Within GW (G₀W₀@r²SCAN), the calcium strontium antimonide CaSr2Sb2 (space group P-3m1) is found to have a theoretical bandgap of 1.23 eV.
Ru3Al2Si (space group P4/mmm) (on the lattice of Co3Al2Si) was studied in PBEsol, where its minimum optical phonon frequency ω_min at the Γ point (imaginary modes negative) equals 155.6 cm-1.
Sc3AsS2 (space group Immm) was studied in PBEsol, where its ΔH_f equals -1.83 eV atom⁻¹.
Within HSE06+D3(BJ), the tin titanium selenide Sn2TiSe6 (space group R-3) is found to have a ΔH_f of -0.65 eV atom⁻¹.
CrB-type YGe was studied in PET-OMAD-S (machine-learned potential) (remark: without LO-TO splitting), where its highest Γ-point phonon frequency equals 207 cm-1.
the francium sodium indium fluoride Fr2NaInF6 (space group Fm-3m) was studied in HSE06, where its ΔH_f equals -2.80 eV atom⁻¹.
Within r2SCAN, ordered Mg0.75Cd0.25O (space group P4/mmm) is found to have a volumetric mass density of 4.919 g/cm^3, an average nearest-neighbour interatomic distance of 2.087 Å, an a-axis lattice constant of 3.104 Å, a cell parameter along the c axis of 8.734 Å and an average distance from the Cd site to its 6 nearest neighbors of 2.242 Å.
Within r2SCAN, intermetallic Co3Pt6Cu2Ni (space group C2/m) is found to have a ΔH_f of -0.10 eV atom⁻¹.
Within PET-MAD-S 1.6 (machine-learned potential), intermetallic Hf5Pt3 (space group P-4m2) (+1% uniaxial strain along [001]) is found to have a strain energy per atom of 1.221 meV per atom and a uniaxial normal stress (compression negative) of 2.133 GPa.
the osmium ruthenium iron phosphide OsRuFe2P8 (space group C2/m) (+2% uniaxial strain along [001]) was studied in r2SCAN (remark: without LO-TO splitting), where its highest Γ-point phonon frequency equals 496 cm-1.
Within r2SCAN, ordered In0.5Al0.25Ga0.25P0.5Sb0.5 (space group Pm) is found to have a ΔH_f of -0.30 eV atom⁻¹.
Cs2PoBrCl5 (space group I4mm) (+3% biaxial strain in the (100) plane) was studied in HSE06, where its theoretical bandgap equals 3.99 eV.
Within GFN1-xTB (tight binding), GeSi11 (space group Pmm2) is found to have a direction-averaged hole mass m_h (harmonic mean) of 0.287 mₑ, a Voigt–Reuss–Hill shear modulus of 45.60 GPa, a Young's modulus (Voigt–Reuss–Hill average) of 115.6 GPa, an isotropic Poisson ratio (VRH) of 0.268 and an empirical-model Hv of 6.885 GPa.
Within SevenNet-l3i5 (machine-learned potential), the rubidium fluoride RbF2 (space group I4/mmm) (+3% uniaxial strain along [100], other dimensions held) (remark: without LO-TO splitting) is found to have a highest Γ-point phonon frequency of 429 cm-1.
Hg2Zn2S3Se (space group R3m) was studied in Stillinger-Weber (force field), where its K_0 equals 76 GPa.
YAgFr2Br2Cl4 (space group I4/mmm) was studied in TM, where its ΔH_f equals -1.91 eV atom⁻¹.
Experimentally, Tl (P63/mmc) has a C13 of 29 GPa (hexagonal, single crystal, 298 K, adiabatic), a C33 of 52.8 GPa (single crystal, 300 K, ultrasonic pulse-echo), a C44 of 7.2 GPa (hexagonal, single crystal, 298 K), a Poisson's ratio of 0.45 (α-Tl, hcp), a longitudinal speed of sound of 1630 m/s, or 1.63 km/s (293 K) and a transverse speed of sound of 480 m/s, or 0.48 km/s. Within PBEsol, α-thallium is found to have an elastic stiffness constant C13 of 30.09 GPa, an elastic stiffness constant C33 of 61.92 GPa, an elastic stiffness constant C44 of 9.73 GPa, an isotropic Poisson ratio (VRH) of 0.418, a longitudinal wave velocity of the polycrystalline aggregate of 1.940 km/s and an aggregate shear-wave velocity V_S of 0.730 km/s.
Within r2SCAN, potassium lanthanum sulfide (space group R-3m) is found to have a static relative permittivity of 12.0.
rocksalt magnesium telluride (+4.5% biaxial strain in the (111) plane) was studied in vdW-DF3-opt1, where its strain energy per atom equals 30.35 meV per atom and its average in-plane stress (tensile positive) equals 3.864 GPa.
ordered W0.5Mo0.5C (space group Amm2) was studied in AM05, where its electronic DOS in a window of about ±0.2 eV centered on the Fermi energy equals 0.190 states/eV per atom.
intermetallic ScHfTi4 (space group P-6) was studied in HSE06, where its theoretical bandgap equals 0.00 eV.
Within LDA, intermetallic Ti3Ru2Cu (space group P4/mmm) is found to have an electronic DOS in a window of about ±0.2 eV centered on the Fermi energy of 0.729 states/eV per atom.
Within PBEsol, Hg3SeTe2 (space group P-4m2) is found to have an average volume per atom of 32.6 Å^3/atom.
SrOBr (space group C2/m) (on the lattice of CaOBr) was studied in HSE06+D3, where its theoretical bandgap equals 5.03 eV.